Simulation summary

Compound & Space group & System & Theory & Result & observed \\
\hline
rock-salt TiN & Fm-3m & - & DFT (PBE) & formation energy from the elements -1.7 eV atom⁻¹ & formation enthalpy = -338 kJ/mol (cubic, 298 K) \\
wurtzite mercury(II) telluride & - & +1.5% biaxial strain in the (11-20) plane & PET-MAD-S 1.6+D3(BJ) (machine-learned potential) & wavenumber of the lowest-lying optical phonon at the Brillouin zone centre (negative if imaginary) 18.83 cm^-1 & - \\
AlNbCSi & R3m, #160 & - & DFT (PBEsol) & average volume per atom 13 Å³ per atom & - \\
Al5P3As2 & R3m, #160 & - & MACE-MPA-0 (machine-learned potential) & wavenumber of the lowest-lying optical phonon at the Brillouin zone centre (negative if imaginary) 63.10 cm^-1 & - \\
CoCuMo2 & P4/mmm & - & SevenNet-0 (machine-learned potential) & B_0 304 GPa & - \\
VNbAs2Cl2 & P2/m, #10 & - & DFT (r2SCAN) & maximum atom-resolved spin moment 1.878 μB & - \\
ReO3-type tungstia & - & - & DFT (PBE) & calculated band gap E_g 0.6 eV & WO3 (P21/c): band gap = 2.8 eV (approximate) \\
lithium iron arsenide & P4/nmm, #129 & spins alternating (001) planes & DFT (PBE) & density of states within about 0.4 eV of the Fermi energy 0.616 states/eV per atom; maximum atom-resolved spin moment 0.437 μB; E − E_FM (reference started ferromagnetic) 1.03 meV per Fe atom & - \\
alpha-quartz SiO2 & P3221 & - & DFT (PBE) & average volume per atom 13 Å³ per atom & volume = 12.56 Å³/atom (diffraction) \\
ZnIn & P-6m2, #187 & - & DFT (PBE) & wavenumber of the lowest-lying optical phonon at the Brillouin zone centre (negative if imaginary) 72.44 cm^-1 & - \\
cesium trichlorogermanate & Pm-3m, #221 & on the lattice of CsGeBr3 & DFT (PBEsol) & calculated band gap E_g 1.3 eV & - \\
GaSc7N8 & Pmm2 & - & DFT (PBEsol) & average volume per atom 14 Å³ per atom & - \\